Computed values

## SrGaAlS4 (P4/nbm)
DFT-HSE06 results
effective mass of electrons: 0.38 m0

## BaFeO3 (Pm-3m), (001) plane strained biaxially by -1.5%
BEEF-vdW results
lowest optical phonon frequency at Γ (imaginary shown as negative): -85.34 cm-1

## Mo3Rh2Co (P-6m2), at 8 GPa
DFT (LDA) results
net spin moment: 0.05 μ_B/atom

## Zr4Rh4BiSb3 (P-43m)
DFT-PBEsol results
volume: 20.6 Å3/atom

## In2AlBAs4 (Amm2), (001) plane strained biaxially by +2.25%
DFT-PBEsol results
remark: without LO-TO splitting
highest phonon wavenumber at q = 0 (without LO–TO splitting): 516 cm-1

## ordered Cd0.5Zn0.5Se (Pmc21)
DFT-r2SCAN results
volume: 25.6 Å3/atom

## CsK2Ag3Sb2 (R-3m)
DD-RSH-CAM results
theoretical band-gap energy: 1.87 eV

## BaSnO3 (R-3c)
SevenNet-0 (machine-learned potential) results
remark: doubtful
volume: 14.7 Å3/atom
measured: BaSnO3 (Pm-3m): volume = 13.87 Å³/atom (diffraction)

## WZr2TiN4 (Pmm2)
DFT-r2SCAN results
enthalpy of formation: -1.42 eV per atom

## Mn2FeIn (F-43m)
r²SCAN+rVV10 results
remark: not the ground state
mean density of states in a window of roughly ±0.2 eV centred on EF: 1.030 states/eV per atom
mean Fermi speed: 2.937 10⁵ m/s
spin polarization around the Fermi energy: -67.67 %
max. atomic spin moment ms: 3.815 μB

## Hf2TaVS4Se4 (C2/m)
HSE06+D3(BJ) results
max. atomic spin moment ms: 1.836 μB

## B7NP6 (I-4m2), -3.6% strain along the [001] axis, no transverse cell relaxation
DFT-HSE06 results
theoretical band-gap energy: 1.12 eV

## Sr2CuO3 (Immm), +2% strain along the [001] axis, no transverse cell relaxation
HISS results
mean density of states in a window of roughly ±0.2 eV centred on EF: 0.086 states/eV per atom
strain-induced change in total energy: 3.762 meV atom⁻¹
uniaxial stress (tension positive): 4.069 GPa

## Nb3Rh (Pm-3n), (111) plane strained biaxially by -1%
DFT-r2SCAN results
mean density of states in a window of roughly ±0.2 eV centred on EF: 0.667 states/eV per atom
strain-induced change in total energy: 3.171 meV atom⁻¹
average in-plane stress (tensile positive): -3.005 GPa

## HfPd (Cmcm)
RPA@r²SCAN results
enthalpy of formation: -0.67 eV per atom
measured: formation enthalpy = -134.8 kJ/mol, or -0.6986 eV/atom (high-temperature mixing calorimetry at 1400 K)

## ordered TiTaSi0.25Ge0.75 (Amm2)
DFT-r2SCAN results
lowest optical phonon frequency at Γ (imaginary shown as negative): -45.13 cm-1

## VPt5 (P4/mmm)
TM results
mean density of states in a window of roughly ±0.2 eV centred on EF: 1.161 states/eV per atom

## ordered BaMgAl0.5Ga2.5 (C222)
MACE-MPA-0 (machine-learned potential) results
enthalpy of formation: -0.38 eV per atom

## EuAs2O4I (P4/mmm)
DFT-r2SCAN results
mean density of states in a window of roughly ±0.2 eV centred on EF: 0.383 states/eV per atom
spin polarization around the Fermi energy: 72.87 %
max. atomic spin moment ms: 6.002 μB

## YScCu (I4mm)
DFT-r2SCAN results
intrinsic resistivity at 300 K: 114.6 uOhm cm

## PtAl6Si2 (P-62m)
DFT-r2SCAN results
phonon-induced electrical resistivity parallel to the basal plane at 300 K: 24.26 uOhm cm
c-axis electron-phonon resistivity at 300 K: 8.688 uOhm cm
λe-ph: 0.423
electronic mean free path ℓ at 300 K: 11.28 nm

## 3R-AgGaO2, +1.5% strain applied along the [1-100] axis
BLYP+D3(BJ) results
strain-induced change in total energy: 1.588 meV atom⁻¹
uniaxial stress (tension positive): 2.666 GPa

## ordered Hg0.5Zn0.5Te (R3m)
SCAN+rVV10 results
volume: 30.7 Å3/atom

## CdGeIn4O8 (R3m)
SevenNet-l3i5 (machine-learned potential) results
remark: without LO-TO splitting
highest phonon wavenumber at q = 0 (without LO–TO splitting): 560 cm-1

## CaSbNO2 (Ima2), on the lattice of SrSbNO2
DFT-HSE06 results
theoretical band-gap energy: 1.32 eV

## Pt2AgCu5 (P4/mmm)
LDA (VWN) results
theoretical band-gap energy: 0.00 eV

## ordered Rb0.5Li0.5GaS2 (I-4)
DFT-r2SCAN results
effective mass of electrons: 0.37 m0

## In5NP4 (I-4)
DFT-PBEsol results
G_Hill: 34.36 GPa
VRH-averaged elastic modulus E: 89.62 GPa
elastic tensor component C11: 114.1 GPa
elastic tensor component C12: 52.16 GPa
elastic tensor component C13: 61.87 GPa

## LaAu2Si2 (I4/mmm)
PET-MAD-S 1.6 (machine-learned potential) results
enthalpy of formation: -0.70 eV per atom

## AgCu4Sn (F-43m)
DFT-r2SCAN results
lowest optical phonon frequency at Γ (imaginary shown as negative): 71.06 cm-1

## Ca3BAsO3 (P63/mmc)
DD-RSH-CAM results
theoretical smallest direct gap: 3.590 eV

## InAl6P4Sb3 (Cm)
r²SCAN+rVV10 results
volume: 24.4 Å3/atom